PBEsol run on V2Cr3 [I4/mmm], -1% isotropic strain within the (001) plane finished: volume = 11.6 Å³ per atom
SOGGA run on Sn3SeTe2 [P-3m1], P-3m1-ordered, unlike-pair fraction 17% finished: volume = 28.8 Å³ per atom
MACE-MPA-0 (machine-learned potential) run on W6PtRh [P4/mmm], pressure: 1.5 GPa finished: volume = 15.5 Å³ per atom
vdW-DF-C09 run on zinc metatitanate [I4/mcm] finished: volume = 10.3 Å³ per atom
CHGNet 0.3.0 (machine-learned potential) run on Hf4CoP [P4/mcc] finished: volume = 18.2 Å³ per atom
PBEsol run on Mn3AlTe6 [Pm], at 1.5 GPa finished: volume = 24.6 Å³ per atom
r²SCAN+rVV10 run on Sn5Se6 [R-3m] finished: volume = 26.6 Å³ per atom
HSE06+D3 run on C19H14F6N2 [P-1], pressure: 0.5 GPa finished: volume = 9.8 Å³ per atom [experiment: C19H14F6N2 (P-1) at ambient pressure: volume = 10.38 Å³/atom (90 K, diffraction)]
PBEsol run on ordered InAs0.875Sb0.125 [P-4m2], +3.6% isotropic strain within the (001) plane finished: volume = 29.8 Å³ per atom
LDA run on HgSnSeTe [Amm2] finished: volume = 26.8 Å³ per atom
HSE06+D3(BJ) run on laitakarite (Bi4Se3), +1.2% strain applied along the [11-20] axis finished: volume = 28.8 Å³ per atom [experiment: unstrained Bi4Se3 (R-3m): volume = 30.08 Å³/atom (diffraction)]
HSE06 run on CuMnO2 [P-1], +1% strain applied along the [100] axis finished: volume = 11.7 Å³ per atom [experiment: unstrained CuMnO2 (C2/m): volume = 11.38 Å³/atom (diffraction)]
PBEsol run on ordered Si0.3Ge0.7 [I-4m2], +0.8% strain applied along the [100] axis finished: volume = 22.0 Å³ per atom
PBEsol run on In3Al3Sb2As4 [P3m1] finished: volume = 27.6 Å³ per atom
r2SCAN run on Hf6RhSn2 [P-62m] finished: volume = 21.0 Å³ per atom
MACE-MPA-0 (machine-learned potential) run on La2Pt3Hg3 [Amm2] finished: volume = 23.7 Å³ per atom